{"formula": "HfTi3N", "sg": "Pmn21", "xc": "r2SCAN", "lattice constant a [Å]": 5.985, "lattice constant b [Å]": 5.369, "lattice constant c [Å]": 4.838}
{"formula": "RbVBr3", "sg": "P63/mmc", "measured": "a = 7.408, c = 6.28 Å (diffraction)", "xc": "r2SCAN", "lattice constant a [Å]": 7.454, "lattice constant c [Å]": 6.451, "density [g/cm³]": 4.024, "mean distance to the nearest neighbour [Å]": 2.861, "shortest distance between two atoms [Å]": 2.644}
{"formula": "KYRuH6", "sg": "F-43m", "xc": "HSE06", "lattice constant a [Å]": 7.272}
{"formula": "YPtPdIn", "sg": "P6_3mc", "xc": "r2SCAN", "lattice constant a [Å]": 4.561, "lattice constant c [Å]": 8.965}
{"formula": "Ga2AlN3", "sg": "C222_1", "xc": "r2SCAN", "lattice constant a [Å]": 4.452, "lattice constant b [Å]": 13.36, "lattice constant c [Å]": 4.457}
{"formula": "Cd2Zn4S5Se", "sg": "R3m", "case": "substitutional Al impurity at the Zn site (site 1 of 4), sublattice concentration 1/16", "xc": "r2SCAN", "lattice constant a [Å]": 3.944, "lattice constant c [Å]": 58.97, "mean distance from the doped site to its 4 nearest neighbours [Å]": 2.315, "change in volume per atom [%]": 0.785}
{"formula": "ordered LaSe0.75S1.25", "sg": "P1", "xc": "r2SCAN", "lattice constant a [Å]": 4.189, "lattice constant b [Å]": 8.338, "lattice constant c [Å]": 8.378, "density [g/cm³]": 5.408, "mean distance to the nearest neighbour [Å]": 2.721, "mean distance from Se to its nearest neighbour [Å]": 2.528}
{"formula": "Cs2Hg3I8", "sg": "Cm", "xc": "r2SCAN", "lattice constant a [Å]": 7.518, "lattice constant b [Å]": 22.34, "lattice constant c [Å]": 7.913}
{"formula": "Hf5TiN6", "sg": "P2/m", "case": "substitutional C impurity at the N site (site 4 of 4), sublattice concentration 1/12", "xc": "r2SCAN", "lattice constant a [Å]": 5.511, "lattice constant b [Å]": 3.185, "lattice constant c [Å]": 7.769, "mean distance from the doped site to its 6 nearest neighbours [Å]": 2.252, "change in volume per atom [%]": 0.636}
{"formula": "Pd3Te2", "sg": "Cmcm", "case": "substitutional Cd impurity at the Pd site (9-fold site), 8.33% Cd substitution", "xc": "r2SCAN", "lattice constant a [Å]": 3.976, "lattice constant b [Å]": 12.87, "lattice constant c [Å]": 7.962, "mean distance from the doped site to its 9 nearest neighbours [Å]": 2.959, "change in volume per atom [%]": 2.717}
{"formula": "α-rhombohedral B", "case": "Co at a substitutional site (7-fold site), sublattice concentration 1/48", "xc": "r2SCAN", "lattice constant a [Å]": 4.950, "lattice constant c [Å]": 12.54, "mean distance from the doped site to its 7 nearest neighbours [Å]": 2.005, "change in volume per atom [%]": 1.197}
{"formula": "Ba2In2O5", "sg": "C2/c", "case": "substitutional Ge impurity at the In site, sublattice concentration 1/8", "xc": "r2SCAN", "lattice constant a [Å]": 10.57, "lattice constant b [Å]": 5.908, "lattice constant c [Å]": 10.47, "change in volume per atom [%]": 0.069}
{"formula": "HfPtSi", "sg": "Pnma", "case": "substitutional Ag impurity at the Hf site, sublattice concentration 1/8", "xc": "r2SCAN", "lattice constant a [Å]": 6.528, "lattice constant b [Å]": 3.929, "lattice constant c [Å]": 7.502, "mean distance from the doped site to its 15 nearest neighbours [Å]": 3.036, "change in volume per atom [%]": 0.219}
{"formula": "NiTiO3", "sg": "R3c", "case": "Sb substituting for Ni, 1 in 8", "xc": "r2SCAN", "remark": "not the ground state", "lattice constant a [Å]": 5.092, "lattice constant c [Å]": 13.76, "mean distance from the doped site to its 6 nearest neighbours [Å]": 2.215, "change in volume per atom [%]": 3.059}
{"formula": "stannite-type Cu2CdSnTe4", "case": "substitutional P impurity at the Te site, sublattice concentration 1/16", "xc": "r2SCAN", "lattice constant a [Å]": 6.187, "lattice constant c [Å]": 12.35, "mean distance from the doped site to its 4 nearest neighbours [Å]": 2.383, "change in volume per atom [%]": -2.311}
{"formula": "ordered GeS0.375Se0.125Te0.5", "sg": "P1", "xc": "PBEsol", "lattice constant a [Å]": 3.976, "lattice constant b [Å]": 9.102, "lattice constant c [Å]": 10.99}